{"compound": "Ge1 N8 Si5", "space_group": "Pm", "system": "-3.6% biaxial strain in the (100) plane", "method": "PET-MAD-S 1.6 (machine-learned potential)", "strain energy Es [meV per atom]": 41.54, "average of the two in-plane principal stresses (tension taken as positive) [GPa]": -18.08}
{"compound": "CsCl-type LiPd", "space_group": "Pm-3m", "method": "PBE", "remark": "doubtful", "average Fermi velocity [10⁵ m/s]": 7.510}
{"compound": "Si2 V1", "space_group": "I4/mmm", "expt.": "Si2 V1 (hexagonal, P6222): density 4.7 g/cm³", "method": "PBEsol", "mass density [g/cm^3]": 4.701, "average nearest-neighbor distance [Å]": 2.550, "a-axis length [Å]": 3.120, "c-axis lattice parameter [Å]": 7.773, "smallest separation between any vanadium atom and another atom [Å]": 2.550}
{"compound": "Hf5Nb3N8", "space_group": "P2/m", "system": "-1% uniaxial strain along [100]", "method": "PBE", "maximum distance from N to its first-shell neighbors [Å]": 2.351, "average strain perpendicular to the loading direction [%]": 0.289}
{"compound": "Ru3 Si2 Th1", "space_group": "P6/mmm", "method": "PET-OMat-S (machine-learned potential)", "c44 [GPa]": 102.2, "νH": 0.275, "speed of sound (longitudinal, polycrystalline) [km/s]": 5.787, "polycrystalline transverse sound velocity [km/s]": 3.222, "θD from elastic constants [K]": 419.0}
{"compound": "rock salt BaSe", "system": "+2.4% biaxial strain in the (001) plane", "expt.": "unstrained BaSe (Fm-3m): highest zone-centre phonon 100 cm⁻¹ (infrared reflection TO mode)", "method": "rev-vdW-DF2", "remark": "without LO-TO splitting", "top zone-centre optical mode [1/cm]": 117}
{"compound": "Cu1 In2", "space_group": "P-3m1", "method": "PBEsol", "remark": "without LO-TO splitting", "top zone-centre optical mode [1/cm]": 180}
{"compound": "C1 Hf4 N3", "space_group": "Pmmm", "system": "+2.4% uniaxial strain along [001]", "method": "SevenNet-l3i5 (machine-learned potential)", "strain energy Es [meV per atom]": 6.458, "σ (uniaxial, tension positive) [GPa]": 7.227}
{"compound": "Pt2NCl", "space_group": "P42", "method": "SevenNet-l3i5 (machine-learned potential)", "Voigt–Reuss–Hill shear modulus [GPa]": 12.71, "Hill-averaged Young's modulus [GPa]": 35.38, "c11 [GPa]": 84.53, "c12 [GPa]": 44.43, "c13 [GPa]": 33.76, "c33 [GPa]": 95.93}
{"compound": "Ge2C", "space_group": "P3m1", "method": "MACE-MPA-0 (machine-learned potential)", "V/N [Å^3/atom]": 15.2}
{"compound": "O6 Pb1 Sr1 Zr2", "space_group": "P4/mmm", "method": "optB88-vdW", "remark": "doubtful", "harmonic mean of the directional hole effective masses [m_0]": 1.579}
{"compound": "cubic ZnS", "expt.": "volume 20.51 Å³/atom (diffraction)", "method": "PET-OMat-S (machine-learned potential)", "V/N [Å^3/atom]": 20.2}